Simulation summary

Calculations on Y3AlO6 [Cm] with MACE-MPA-0+D3(BJ) (machine-learned potential) yield a volume of 14 Å3/atom.

Calculations on anti-ReO3 Cu$_{3}$N with AM05 yield a volume of 14 Å3/atom. In experiments on it, the volume is 13.87 Å³/atom (diffraction).

Calculations on Ni3Zn3GaAs [Amm2] with DFT-PBEsol yield a volume of 13 Å3/atom.

Calculations on cubic HgO [F$\bar{4}$3m, #216] with DFT (LDA) yield a volume of 17 Å3/atom. Experimentally, HgO (Imm2) has a volume of 16.13 Å³/atom (diffraction).

With WC, we obtain for orthorhombic PtTiSi [Pnma, #62] a volume of 15 Å3/atom.

Calculations on trigonal CuCo$_{5}$ [P$\bar{3}$m1, #164] with MACE-MPA-0 (machine-learned potential) yield a volume of 11 Å3/atom.

With DFT-PBEsol, we obtain for monoclinic AlCo [Cm, #8] (ε$_{biax}$ = -2% in the (010) plane) a volume of 12 Å3/atom.

Calculations on Janus SnSSe [P3m1, #156] with optB88-vdW yield a volume of 25 Å3/atom.

Calculations on cubic InAg [Pm$\bar{3}$m, #221] with DFT-r2SCAN yield a volume of 21 Å3/atom.

With r2SCAN+rVV10, we obtain for trigonal RuV$_{3}$CN$_{3}$ [P3m1, #156] a volume of 9 Å3/atom.

With DFT-PBEsol, we obtain for monoclinic Pb$_{3}$Ge [C2/m, #12] a volume of 27 Å3/atom.

With PW91, we obtain for trigonal GaInN$_{2}$ [P3m1, #156] a volume of 14 Å3/atom.

With DFT-PBE, we obtain for rhombohedral Ta$_{2}$CuLiO$_{6}$ [R3, #146] a volume of 11 Å3/atom.

Calculations on orthorhombic ZnNaF$_{3}$ [Cmcm, #63] (at 16 GPa) with PW91 yield a volume of 10 Å3/atom. Experiment gives ZnNaF3 (Pnma) at ambient pressure a volume of 11.72 Å³/atom (293 K, diffraction).

Calculations on AlGaPAs [Pmc21] (at 1.5 GPa) with PBE+D3 yield a volume of 22 Å3/atom.

With PET-MAD-S 1.6 (machine-learned potential), we obtain for Ba2ZrTiO6 [Pmm2] (-0.75% uniaxial strain along [001]) a volume of 14 Å3/atom.

Calculations on rhombohedral Cu$_{2}$IrReN$_{6}$ [R$\bar{3}$, #148] (at 4 GPa) with DFT-PBEsol yield a volume of 10 Å3/atom.

With r2SCAN+D3(BJ), we obtain for Al1 As4 Ga1 In2 [Pmm2] a volume of 25 Å3/atom.

Calculations on rhombohedral GaIn$_{3}$SbP$_{3}$ [R3m, #160] (ε$_{biax}$ = -0.5% in the (0001) plane) with PET-OMAD-S (machine-learned potential) yield a volume of 26 Å3/atom.

Calculations on tetragonal Ni$_{3}$Pt$_{3}$RuMn [P4mm, #99] (ε$_{biax}$ = +2% in the (001) plane) with DFT-PBE yield a volume of 14 Å3/atom.

Calculations on CsCl-type MnPd with DFT-PBE (remark: not the ground state) yield a volume of 15 Å3/atom. Experiment gives it a volume of 15.63 Å³/atom (diffraction).

With RPBE, we obtain for η-Hf$_{3}$N$_{2}$ [R$\bar{3}$m, #166] a volume of 14 Å3/atom.

With PET-OMAD-S+D3(BJ) (machine-learned potential), we obtain for zinc-blende GaSb [F-43m] a volume of 27 Å3/atom.

With rigid-ion Morse (force field), we obtain for tetragonal Ti$_{3}$SrBa$_{2}$O$_{9}$ [P4/mmm, #123] (uniaxial strain ∥ [001]: -1%) a volume of 13 Å3/atom.